DFT results

vdW-DF-cx run on W3MoS8 (P-6m2), +3.6% shear strain between [0001] and [11-20] finished: calculated smallest direct gap = 1.360 eV; vs measured: Mo0.25W0.75S2 (alloy, P63/mmc): band gap = 2.27 eV (1 layer, 300 K, scanning tunnelling spectroscopy)
DFT (LDA) run on tetragonal Ba2 O6 Sc1 Ta1 (P4/mmm, tetragonal) finished: calculated smallest direct gap = 1.075 eV; vs measured: Ba2 O6 Sc1 Ta1 (Fm-3m): band gap = 4.66 eV (powder, diffuse reflectance)
DFT (r2SCAN) run on orthorhombic ordered Al₀.₂₅Ga₀.₇₅N (Pmm2, orthorhombic) finished: calculated smallest direct gap = 1.932 eV; vs measured: Al0.25Ga0.75N (alloy, P63mc): band gap = 3.95 eV (film, 106 nm, 300 K, spectroscopic ellipsometry)
hybrid DFT (HSE06) run on S1 Se1 Sn1 Zn1, free-standing 2D crystal, -2% uniaxial strain in its plane, at right angles to a shortest lattice vector finished: calculated smallest direct gap = 1.034 eV